Compound & Space group & Case & Functional & Remark & Result & expt. \\
\hline
tetragonal Cr$_{8}$Ru & I4/mmm, #139 & - & PET-OMat-S (machine-learned potential) & - & volume 11.9 Å³ per atom & - \\
monoclinic In$_{2}$Ga$_{3}$AlAs$_{6}$ & C2, #5 & C2 ordered phase, 36% dissimilar pairs & PBEsol & - & energy relative to the C222 order -1.413 meV/atom & - \\
orthorhombic CaCu$_{2}$O$_{3}$ & Pmmn, #59 & uniaxially strained by +3% along [100], zero transverse strain & LAK & - & density of states within about 0.4 eV of the Fermi level 0.291 states/eV per atom & - \\
Cr5Ge3 & I4/mcm & - & BEEF-vdW & doubtful: it includes the strain energy of another functional's geometry & energy of formation 0.06 eV per atom & - \\
tetragonal VNi$_{2}$Zn$_{3}$ & P4/mmm, #123 & - & PBEsol & - & elastic constant C33 185.6 GPa; elastic constant C44 127.4 GPa; Poisson's ratio (Hill average) 0.337; longitudinal speed of sound in a polycrystal 5.456 km/s; transverse speed of sound in a polycrystal 2.706 km/s; elastic Debye temperature 394.6 K & - \\
rock-salt CaO & Fm-3m & -2.4% uniaxial strain along [110] & PBEsol & - & calculated band gap 3.46 eV & unstrained CaO (Fm-3m): band gap 7.0 eV \\
orthorhombic HfW$_{2}$VO$_{8}$ & C222, #21 & - & r²SCAN & doubtful: a missing or small moment may come from starting with too little spin, or none & energy of formation -2.49 eV per atom & - \\
orthorhombic MnPd$_{3}$Ag$_{4}$ & Immm, #71 & spins antiparallel between neighbouring (001) planes & r²SCAN & - & volume 16.1 Å³ per atom & - \\